{"formula": "BiThGeTaO8", "sg": "I-4", "xc": "HSE", "calculated smallest direct gap [eV]": 5.24, "calculated SOC-corrected band gap [eV]": 4.45, "crystal density [g cm⁻³]": 8.77, "signed distance to the hull of all other phases (positive above) [meV/atom]": 55}
{"formula": "Mn2OSe", "sg": "P-4m2", "xc": "HSE", "atomic volume [Å3/atom]": 17.8}
{"formula": "PbMg(CO3)2", "sg": "R-3", "xc": "HSE", "calculated energy band gap [eV]": 5.82}
{"formula": "Rb2TaBr6", "sg": "Fm-3m", "xc": "r2SCAN+rVV10", "max. atomic moment [Bohr magnetons]": 0.61, "saturation magnetic polarisation J_s [T]": 0.04, "energy by which FM order is favored over the best competing order [meV per magnetic atom]": 4}
{"formula": "calcium copper oxychloride", "sg": "I4/mmm", "xc": "HSE", "formation enthalpy [eV per atom]": -2.17}
{"formula": "Cs2CrMoCl6", "sg": "P-1", "xc": "r2SCAN+U", "max. atomic moment [Bohr magnetons]": 3.43, "saturation magnetic polarisation J_s [T]": 0.00, "energy by which FM order is favored over the best competing order [meV per magnetic atom]": -43}
{"formula": "Eu2PI", "sg": "R-3m", "xc": "r2SCAN+rVV10", "formation enthalpy [eV per atom]": -1.68}
{"formula": "Ce2RuAl3", "sg": "P6_3/mmc", "xc": "r²SCAN", "crystal density [g cm⁻³]": 6.43, "signed distance to the hull of all other phases (positive above) [meV/atom]": 23, "atomization energy per atom [eV per atom]": 4.74, "D(E_F) [per eV per atom]": 0.81}
{"formula": "Na2LiAlH6", "sg": "Fm-3m", "case": "compare: elements", "xc": "GGA-PBE", "volume per atom (PBE) [Å3/atom]": 9.93, "energy of formation calculated with the PBE functional [eV per atom]": -0.219}
{"formula": "V5Al2C3", "sg": "R-3m", "xc": "r²SCAN", "atomic volume [Å3/atom]": 11.2}
{"formula": "HgB2O3F2", "sg": "Cm", "case": "temperature: 300", "xc": "Boltzmann equation in PET-MAD, on a structure that the potential relaxed and DFT didn't", "κ_C/(κ_P + κ_C) at 300 K (phonon BTE, ML potential) [%]": 5, "MLIP-BTE ratio of four-phonon to total scattering for heat-conducting modes at T = 300 K [%]": 7, "Λ_50 at 300 K (phonon BTE, MLIP) [nm]": 13.4, "κ_lat (a axis, 300 K, MLIP-BTE) [W/m-K]": 6.92, "b-axis lattice thermal conductivity at 300 K (machine-learned interatomic potential, phonon BTE) [W/m-K]": 4.87, "c-axis phonon thermal conductivity κ_ph at T = 300 K (Boltzmann transport equation, MLFF) [W/m-K]": 2.74}
{"formula": "NaLiGeO3", "sg": "Cc", "xc": "r²SCAN", "calculated energy band gap [eV]": 4.07}
{"formula": "Sr2ZnSb2", "sg": "Pmma", "xc": "r2SCAN+rVV10", "magnetization M [μB/atom]": 0.00}
{"formula": "CrFe2SnGe2", "sg": "Cmmm", "xc": "a learned potential, harmonic, on a structure that the potential relaxed and DFT didn't", "lowest Γ-point optical phonon frequency from a machine-learned potential (negative if imaginary) [cm^-1]": 89, "MLIP highest zone-center phonon frequency without the non-analytical correction [cm^-1]": 329, "lowest phonon frequency at cell-doubling wavevectors from a machine-learning potential (negative if imaginary) [cm^-1]": 51, "largest imaginary phonon frequency from a machine-learning potential (given as negative, 0 if none) [cm^-1]": 0, "phonon ω_max (MLIP) [cm^-1]": 329, "MLIP-predicted mean phonon wavenumber [cm^-1]": 190}
{"formula": "K3FeF6", "sg": "P2_1/c", "xc": "r2SCAN+U", "crystal density [g cm⁻³]": 2.89, "signed distance to the hull of all other phases (positive above) [meV/atom]": -17}
{"formula": "Bi3O2NBr2", "sg": "Imm2", "xc": "r2SCAN+rVV10", "crystal density [g cm⁻³]": 8.12, "atomization energy per atom [eV per atom]": 3.26, "D(E_F) [per eV per atom]": 0.10}
{"formula": "Cs2CaCl4", "sg": "Cmcm", "xc": "DD-r2SCANH with spin-orbit coupling", "calculated energy band gap [eV]": 8.20}
{"formula": "Rb2PdC2", "sg": "P-3m1", "case": "compare: mixture", "xc": "PBEsol against the same mixture", "PBEsol decomposition energy ΔE_decomp (compound minus competing-phase mixture) [meV/atom]": 106}
{"formula": "Cs2LiAlF6", "sg": "Fm-3m", "xc": "r²SCAN", "clamped-ion permittivity ε_∞ computed with the r2SCAN functional": 2.28}
{"formula": "Li5SiN3", "sg": "C222_1", "xc": "r²SCAN", "crystal density [g cm⁻³]": 2.26, "signed distance to the hull of all other phases (positive above) [meV/atom]": 36, "atomization energy per atom [eV per atom]": 3.85, "experiment": "Li5SiN3 (cubic, Ia-3): density 2.21 g/cm³ (X-ray)"}
{"formula": "TlSe-type InGaSe2", "xc": "HSE", "calculated energy band gap [eV]": 0.22}
{"formula": "Zn2Mo3O8", "sg": "P3m1", "xc": "r2SCAN+U", "atomic volume [Å3/atom]": 11.1, "experiment": "Zn2Mo3O8 (P63mc): volume 10.94 Å³/atom (diffraction)"}
{"formula": "Cs2HgSnTe4", "sg": "I-42m", "xc": "r²SCAN", "atomic volume [Å3/atom]": 40.6}
{"formula": "La2Cu3Si", "sg": "P6/mmm", "xc": "r²SCAN", "calculated energy band gap [eV]": 0.00}